We ran B3PW91 on SSeSn (P6₃mc) (under biaxial strain of +0.8% in the (0001) plane) and found that its calculated minimum direct band gap is 2.011 eV.
When AlO₄Sb (P3₁21) (under biaxial strain of +3% in the (0001) plane) is calculated with HSE06@PBE, the calculated minimum direct band gap is 4.480 eV.
We ran HSE06@PBE on ordered CdSe₀.₇₅S₀.₂₅ (P4̄3m) (+1% (001) biaxial strain, out-of-plane dimension fixed) and found that its calculated minimum direct band gap is 1.322 eV.
When Al₂N₇Sc₅ (C2/m) is calculated with DFT (r2SCAN), the calculated minimum direct band gap is 1.362 eV.
When Na₂O₃Ti (C2/c) (-0.5% uniaxial strain parallel to [001]) is calculated with r2SCAN0, the calculated minimum direct band gap is 6.185 eV.
We ran hybrid DFT (HSE06) on AlGaN₅Sc₃ (Imm2) (under biaxial strain of +2.25% in the (010) plane) and found that its calculated minimum direct band gap is 2.212 eV.
We ran PBE0 on Ag₃AsSe₃ (R3c) (under biaxial strain of +2.25% in the (0001) plane) and found that its calculated minimum direct band gap is 2.270 eV.
When ordered Mg₀.₅Hg₀.₅Se (P4̄m2) is calculated with PBEsol+D3(BJ), the calculated minimum direct band gap is 0.611 eV.
We ran DFT (PBE) on BaAlGeH (P3m1) and found that its calculated minimum direct band gap is 1.145 eV.
We ran GW (G0W0 from PBE) on FO₂Ta (P4/mmm) and found that its calculated minimum direct band gap is 4.223 eV. Experimentally, FO2Ta (perovskite-type with empty A site, Pm-3m) has a band gap of 4.1 eV (powder, diffuse reflectance).
When c-BP is calculated with PBE+D3(BJ), the calculated minimum direct band gap is 3.463 eV. When BP (F-43m) is measured, the smallest direct gap is 4.25 eV (film, photo- and electroreflectance).
When a two-dimensional crystal of Bi₂SSeTe is calculated with DFT (PBE), the calculated minimum direct band gap is 1.359 eV.
When N₂TeTh₂ (I4/mmm) is calculated with HSE03, the calculated minimum direct band gap is 2.207 eV.
When ClHK₂ (P4/mbm) is calculated with DFT (r2SCAN), the calculated minimum direct band gap is 4.341 eV.
When MgGeN2 (R-3m) is calculated with DFT (LDA), the calculated minimum direct band gap is 2.711 eV. Experimentally, MgGeN2 (Pna21) has a band gap of 4.28 eV (film, optical transmittance).
We ran hybrid DFT (HSE06) on 1T-HfS₂ (P3̄m1) (shear strain of +2.25% between the [11̄00] and [112̄0] directions) and found that its calculated minimum direct band gap is 2.671 eV.